* Mg₂NF (R3̄m, No. 166): DFT (PBEsol) volume 11 Å^3/atom; vs lab value: Mg2NF (I41/amd): volume 11.00 Å³/atom (diffraction)
* Hf2Au3Cu (P4mm): r2SCAN meta-GGA volume 18 Å^3/atom
* YZr₂Rh (P4mm, No. 99): r2SCAN meta-GGA volume 22 Å^3/atom
* PtNiRu₂ (P4/mmm, No. 123): DFT (PBEsol) volume 13 Å^3/atom
* Sc4ZrC4 (I4/m): SevenNet-0 (machine-learned potential) volume 15 Å^3/atom
* ordered Sn₀.₇₅Ge₀.₂₅ (Fm3̄m, No. 225): HSE03 volume 25 Å^3/atom
* Sc₄Au₃In (R3̄m, No. 166): r2SCAN+SOC volume 20 Å^3/atom
* MgCd₂O₃ (P3̄m1, No. 164), -0.75% biaxial strain in the (0001) plane: N12 volume 12 Å^3/atom
* Mg2Cu3As (R-3m): DFT (PBEsol) volume 15 Å^3/atom
* AgCuCdSiSe₄ (I4̄, No. 82), +2.4% uniaxial strain along [110]: DFT (PBEsol) volume 23 Å^3/atom
* hafnium triselenide (HfSe₃) (P2₁/m, No. 11), -1.5% uniaxial strain along [010]: HSE06+D3(BJ) volume 22 Å^3/atom
* ZnAlInTiO₆ (R3, No. 146): DFT-LDA volume 10 Å^3/atom
* TiSiO4 (F-43m), +3% biaxial strain in the (001) plane: MACE-MPA-0 (machine-learned potential) volume 21 Å^3/atom
* reidite (ZrSiO4) (I41/a): LAK volume 10 Å^3/atom; vs lab value: volume 10.09 Å³/atom (diffraction)
* HfTaCSb (P6₃mc, No. 186): HSE06 hybrid DFT volume 16 Å^3/atom
* Zr2S4Br3Cl (P1): SevenNet-0+D3(BJ) (machine-learned potential) volume 24 Å^3/atom
* vanadium(IV) selenide (VSe₂) (R3̄m, No. 166): DFT-LDA (remark: doubtful) volume 19 Å^3/atom
* ordered Cd₀.₂₅Mg₀.₇₅Te (R3m, No. 160): SevenNet-l3i5 (machine-learned potential) volume 35 Å^3/atom
* PbZn3Se2Te2 (R3m): DFT (PBEsol) volume 28 Å^3/atom
* cubic calcium difluoride, -2.25% uniaxial strain along [111]: DFT (PBEsol) volume 13 Å^3/atom; vs lab value: unstrained CaF2 (Fm-3m): volume 13.59 Å³/atom (diffraction)
* Mg2SeTe (I-42d), at 3 GPa: r2SCAN meta-GGA volume 28 Å^3/atom
* Mg2RuAl (P63/mmc): r2SCAN meta-GGA volume 18 Å^3/atom
* PbHgSe₂ (P3m1, No. 156): SevenNet-l3i5 (machine-learned potential) volume 35 Å^3/atom
* gold (Au) (Im3̄m, No. 229): r2SCAN meta-GGA volume 18 Å^3/atom; vs lab value: Au (Fm-3m): volume 16.96 Å³/atom (diffraction)
* ordered Cs₀.₅K₀.₅MgSb₀.₂₅As₀.₇₅ (I4mm, No. 107), +0.75% biaxial strain in the (001) plane: PBEsol+D3(BJ) volume 28 Å^3/atom
* InGaSSe₂ (Cc, No. 9): r2SCAN+D3(BJ) volume 26 Å^3/atom
* Hf₃Se₂ (I4/mmm, No. 139): HSE06+D3(BJ) volume 20 Å^3/atom
* Ba2LaTaO6 (R-3), -1% biaxial strain in the (0001) plane: r2SCAN meta-GGA volume 16 Å^3/atom
* SnGe2 (P-3m1), +1% biaxial strain in the (0001) plane: GFN1-xTB (tight binding) volume 27 Å^3/atom
* ScCdNi₄ (F4̄3m, No. 216): r2SCAN+SOC volume 13 Å^3/atom
* CdZn₅Te₆ (P3m1, No. 156): r2SCAN meta-GGA volume 30 Å^3/atom
* Ca₂Sn₂SiP (P4mm, No. 99): r2SCAN meta-GGA volume 27 Å^3/atom